Computed values

hybrid DFT (HSE06) predicts that a free-standing 2D crystal of Pb2FeC6N6 (P-3, No. 147) (2 ML) has a calculated band gap of 4.5 eV.

r²SCAN+SOC predicts that the (110) facet of Al2Pd8Sb (C2/m, No. 12) (slab thickness = 11.6 Å) has a calculated band gap of 0.0 eV.

hybrid DFT (HSE06) predicts that the (11-20) facet of VCaGe3 (P63/mmc, No. 194) (slab thickness = 6.1 Å) (remark: doubtful: it includes the strain energy of another functional's geometry) has a surface energy of 1.4 J/m2.

hybrid DFT (HSE06) gives a slab cut parallel to the (100) plane of Co2ZrP2 (with a thickness of about 7 Å, orientation given in the ordered crystal's own axes) a net magnetic moment of 0.3 μB/atom.

SG4 predicts that the (101) facet of RhIrTi4 (P4/mmm, No. 123) (slab thickness = 8.7 Å) (remark: doubtful: it includes the strain energy of another functional's geometry) has a surface energy of 2.7 J/m2.

r²SCAN+D3(BJ) gives neutral V_Ti in Ti2LaBaO6 (P4/mmm, No. 123) (30-atom cell, chemical potentials of the pure elements) a formation energy of 6.9 eV.

PET-OMAD-S (machine-learned potential) gives the (001) facet of PtBa4P (C2/c, No. 15) (slab thickness = 9.5 Å) a surface energy of 0.2 J/m2.

hybrid DFT (HSE06) predicts that a neutral Cd vacancy in Cs3CdH5 (I4/mcm) (36-atom cell) has a mean outward shift of the defect site's first shell of neighbours of -0.396 Å and a largest shift of a host atom of 2.217 Å.

AM05 predicts that the (001) facet of InSc2N (Cmcm, No. 63) (slab thickness = 4.5 Å) has a density of states within about 0.2 eV of the Fermi level of 0.637 states/eV per atom.

DFT (r2SCAN) predicts that the (110) facet of Al2MnCr (P4mm, No. 99) (slab thickness = 6.1 Å) has a surface energy of 2.0 J/m2.

DFT (PBEsol) predicts that the (11-20) facet of Au4SrBa (P6/mmm, No. 191) (slab thickness = 4.8 Å) has a surface energy of 0.8 J/m2.

DFT (PBEsol) gives CuIrBa2S5O (Cm, No. 8) a formation energy of -1.0 eV/atom.

DFT (r2SCAN) predicts that SrCaIrPtSn4 (Amm2) has a transverse speed of sound in a polycrystal of 1.977 km/s and an elastic Debye temperature of 228.7 K.

DFT-LDA gives Pb_Bi in BiSn3Cu4 (Pmm2, No. 25) (sublattice concentration 1/4) (remark: doubtful: it includes the strain energy of another functional's geometry) a substitution energy of 0.0 eV.

DFT-LDA predicts that AlSc5YN7 (Cm, No. 8) has a calculated gap between filled and empty levels of 0.062 eV.

SevenNet-l3i5 (machine-learned potential) predicts that Li2BeGe (Imm2) has a shear modulus (Hill average) of 30.94 GPa, a Young's modulus (Hill average) of 81.36 GPa, an elastic constant C11 of 105.5 GPa, an elastic constant C12 of 56.98 GPa, an elastic constant C44 of 36.42 GPa and a Poisson's ratio (Hill average) of 0.315.

hybrid DFT (HSE06) gives neutral Ni_Pd (next to 4 Ni, 4 Pd and 4 Sn) in Sn2Ni3Pd3 (Pmmm, No. 47) (32-atom supercell) a density of states within about 0.4 eV of the Fermi level of 0.462 states/eV per atom.

DFT (r2SCAN) gives the (111) facet of Tl3Eu (Pm-3m, No. 221) (slab thickness = 8.2 Å) a work function of 3.3 eV.

DFT (r2SCAN) gives the (100) facet of Al3GaBAs5 (Imm2, No. 44) (slab thickness = 3.9 Å) (remark: doubtful: it includes the strain energy of another functional's geometry) a surface energy of 0.6 J/m2.

hybrid DFT (HSE06) predicts that a neutral C interstitial in Sr2NiCuAs2 (P-6m2) (24-atom cell) (remark: doubtful) has a density of states within about 0.4 eV of the Fermi level of 0.202 states/eV per atom.

DFT (PBEsol) gives Nb8Sc (I4/mmm, No. 139) a volume of 18 Å³/atom.

hybrid DFT (HSE06) predicts that the (10-10) facet of ZnTi3N (P63/mmc, No. 194) (slab thickness = 9.8 Å) has a work function of 4.4 eV.

In experiments on Ge (Fd-3m), the Poisson's ratio is 0.207 (isotropic average of measured elastic constants), the longitudinal speed of sound is 5400 m/s, or 5.4 km/s (low frequency), the transverse speed of sound is 3.26 km/s and the Debye temperature is 374 K (pure). In experiments on Ge (diamond, Fd-3m), the Vickers hardness is 7.65 GPa. DFT (r2SCAN) gives Ge (P43212) an elastic constant C44 of 57.00 GPa, a Poisson's ratio (Hill average) of 0.165, a Vickers hardness (empirical estimate) of 8.343 GPa, a longitudinal speed of sound in a polycrystal of 4.885 km/s, a transverse speed of sound in a polycrystal of 3.095 km/s and an elastic Debye temperature of 367.9 K.

r²SCAN+D3(BJ)-ATM+SOC predicts that neutral V_Al (site 3 of 5) in Al7AgLa2 (P-4m2, No. 115) (40-atom cell, chemical potentials of the pure elements) has a formation energy of 0.9 eV.

r²SCAN+SOC predicts that Mn_Co (site 2 of 2) in Al4CuNiCo2 (Pmm2, No. 25) (sublattice concentration 1/8) has a density of states within about 0.4 eV of the Fermi level of 0.416 states/eV per atom.

In experiments on ZnIn2S4 (R3m), the volume is 22.90 Å³/atom (diffraction). MACE-MPA-0+D3(BJ) (machine-learned potential) predicts that zinc thioindate (R3m, No. 160) has a volume of 23 Å³/atom.

DFT (PBEsol) predicts that a slab cut parallel to the (0001) plane of cobalt metal (≈10-Å-thick layer) has a net magnetic moment of 1.6 μB/atom.

N12-SX predicts that the (100) facet of GaCu2AsSe4 (I-42m, No. 121) (slab thickness = 5.7 Å) has an electron affinity of 5.7 eV.

BEEF-vdW predicts that V9Te7Se (P1, No. 1) (remark: doubtful: the cells may differ in a second way, such as a distortion that only some of them made, so their differences needn't come from the stated change) has a density of states within about 0.4 eV of the Fermi level of 0.702 states/eV per atom.

EAM (force field) predicts that W8Ta3Zr (P3m1, No. 156) has a volume of 18 Å³/atom.

DFT (r2SCAN) gives the (110) facet of GaAg2PdF6 (P-1, No. 2) (slab thickness = 6.5 Å) a work function of 6.5 eV.

TASK predicts that the (11-20) surface of NiSiP2 (P3m1) (8.6 Å film) has a work function of 5.1 eV.